Task: estimate the LDA result for ordered Cd₀.₅Zn₀.₅O [R3m, no. 160].
Answer: cell volume per atom 13.5 Å3/atom

Q: What does LDA give for hexagonal boron nitride?
A: The cell volume per atom is 8.6 Å3/atom.
In experiments on it, the volume is 9.04 Å³/atom (diffraction).

Task: estimate the EAM (force field) result for CoNiAl₃ [R3m, no. 160] (under biaxial strain of -2% in the (0001) plane).
Answer: cell volume per atom 12.8 Å3/atom

Q: What does PBE+D3(BJ) give for GeSi₂O₆ [C222, no. 21] (uniaxial strain ε = -2.25% along [001])?
A: The cell volume per atom is 14.6 Å3/atom.

Q: What does PBEsol give for vacancy-ordered double perovskite potassium hexabromoplatinate?
A: The cell volume per atom is 29.9 Å3/atom.
In the lab, K2PtBr6 (Fm-3m) shows a volume of 30.80 Å³/atom (diffraction).

Task: estimate the rSCAN result for rubidium cadmium bromide [P6₃/mmc, no. 194].
Answer: cell volume per atom 34.0 Å3/atom

Task: estimate the PBE result for ordered Sn₀.₅Ge₀.₁₂₅Si₀.₃₇₅ [Pmm2, no. 25].
Answer: cell volume per atom 28.2 Å3/atom

Task: estimate the PBEsol result for GeSc2S2Te2 [I-4m2].
Answer: cell volume per atom 23.7 Å3/atom

Q: What does PBEsol give for Cd2LaTaN4 [I-4m2] (at 6 GPa)?
A: The cell volume per atom is 13.5 Å3/atom.

Q: What does PBE give for InGa₅SbAs₅ [P3m1, no. 156]?
A: The cell volume per atom is 26.0 Å3/atom.

Q: What does rigid-ion Morse (force field) give for ZrO2 [Pbcn]?
A: The cell volume per atom is 12.6 Å3/atom.
When ZrO2 (P21/c) is measured, the volume is 11.70 Å³/atom (diffraction).

Q: What does PET-MAD-S 1.6 (machine-learned potential) give for Cr₃Ru₃P₂ [Pm, no. 6]?
A: The cell volume per atom is 12.6 Å3/atom.

Task: estimate the RPBE result for ordered Mg₀.₇₅Zn₀.₂₅O [C2/c, no. 15].
Answer: cell volume per atom 10.2 Å3/atom

Task: estimate the PBEsol result for Ti₃NiSi₈ [Cmmm, no. 65].
Answer: cell volume per atom 15.3 Å3/atom

Task: estimate the PBE result for ordered Mo₀.₅W₀.₅N [P3m1, no. 156] (under biaxial strain of -0.5% in the (101̄0) plane).
Answer: cell volume per atom 10.1 Å3/atom

Task: estimate the Tersoff (force field) result for GeSi₂ [P3m1, no. 156] (uniaxial strain ε = -1% along [0001]).
Answer: cell volume per atom 20.7 Å3/atom